Computed values

We ran BLYP on a v_O (q = 0) center (site 1 of 5) in LaAs3O9 (C222_1) (26 atoms per supercell) and found that its calculated width of the largest electronic gap close to EF is 1.986 eV and its calculated highest occupied to lowest unoccupied eigenvalue gap is 1.986 eV.

We ran DFT-PBEsol on Ga2AlP3 (P3m1) and found that its a-axis lattice constant is 3.852 Å and its cell length c is 9.431 Å.

We ran r2SCAN+rVV10 on Li4SeSO8 (P-1) and found that its average electron effective mass is 1.00 m_e.

We ran DFT-PBEsol on a Sb_Sn center in ordered Sn1.5Ge1.5N4 (P-6) (substituted fraction x = 1/6) and found that its ΔE_sub is 1.64 eV.

When the (11-20) surface of wurtzite MgO (P63mc) (6.6 Å film) is calculated with DFT-r2SCAN, the calculated Eg is 3.71 eV. Experimentally, bulk MgO (rock-salt, Fm-3m) has a band gap of 7.8 eV (approximate).

When the (110) surface of B2 AlNi (Pm-3m) (16.4 Å thick layer) is calculated with PET-OMat-S (machine-learned potential), the surface energy per unit area is 1.57 J/m^2.

We ran RPBE on a H_i (q = 0) center in M'-type yttrium tantalate (24 atoms per supercell) (remark: doubtful) and found that its net magnetic moment of the simulation cell (spin only) is 1 Bohr magnetons.

When an O_N center (site 2 of 2) in beta-silicon nitride (P6_3/m) (substituted fraction x = 1/16) is calculated with PBE+D3(BJ), the calculated width of the largest electronic gap close to EF is 3.947 eV and the calculated highest occupied to lowest unoccupied eigenvalue gap is 0.000 eV. Experimentally, undoped Si3N4 (Fd-3m) has a band gap of 4.85 eV (powder, soft X-ray emission and absorption).

We ran optB86b-vdW on a 2D sheet of GeBiSbTe4 (C2/m) (2 ML) and found that its conduction band minimum below the vacuum level is 4.33 eV.

When Cd3SeTe2 (Cm) is calculated with DFT-r2SCAN, the heat of formation is -0.61 eV atom⁻¹.

When MnPBr (Pca21) is calculated with PET-OMat-S (machine-learned potential) (remark: not the ground state), the lowest optical phonon frequency at Γ (imaginary shown as negative) is 84.50 cm⁻¹.

We ran SCAN on rutile NiF2 (P42/mnm) and found that its largest atomic spin magnetic moment is 1.741 Bohr magnetons. In experiments on it, the ordered moment is 2 μB (rutile, for Ni).